Simulation summary

HSE06 gives YNa2KBr3Cl3 in P1, triclinic a volume of 31.5 Å³/atom.
PBEsol predicts that HgGeS in P3m1, trigonal has a volume of 24.4 Å³/atom.
PBEsol predicts that Sc3Al5Ir4Co2Ni2 in Pm has a volume of 13.7 Å³/atom.
PBEsol predicts that samarium lutetium sulfide (SmLu3S8) in P1, triclinic has a volume of 18.8 Å³/atom.
PBEsol gives intermetallic RuPb2 in P4/mmm, tetragonal a volume of 23.7 Å³/atom.
r2SCAN+D3(BJ)-ATM predicts that intermetallic Ba6PdAg5 in Cmmm, orthorhombic has a volume of 32.2 Å³/atom.
r²SCAN predicts that intermetallic FeCoNi2 in P-3m1, trigonal has a volume of 10.9 Å³/atom.
PET-OMat-S (machine-learned potential) predicts that PbGe2Se3 in Cmcm, orthorhombic has a volume of 25.5 Å³/atom.
MACE-MPA-0 (machine-learned potential) predicts that IrPb in Cmcm has a volume of 21.7 Å³/atom. Measurements on IrPb (P63/mmc) find a volume of 19.21 Å³/atom (diffraction).
r²SCAN gives Sr2CoVO6 in Fm-3m a volume of 10.9 Å³/atom.
MACE-MPA-0 (machine-learned potential) predicts that yttrium zirconium antimonide (Y2ZrSb3) in I4/mmm, tetragonal has a volume of 28.0 Å³/atom.
r²SCAN predicts that SnO2 in P63/mmc has a volume of 28.8 Å³/atom. As measured, SnO2 (P42/mnm) has a volume of 11.92 Å³/atom (diffraction).
r²SCAN predicts that Zn2PCl in I-42d, tetragonal has a volume of 21.8 Å³/atom.
r²SCAN gives Ti3TaCu2 in P4/mmm (remark: doubtful: this method may have relaxed the cell to another structure than the given one) a volume of 15.4 Å³/atom.
r²SCAN gives In8P3Sb5 in Cm a volume of 31.5 Å³/atom.
PBEsol predicts that TaNiSi in R-3m has a volume of 14.9 Å³/atom.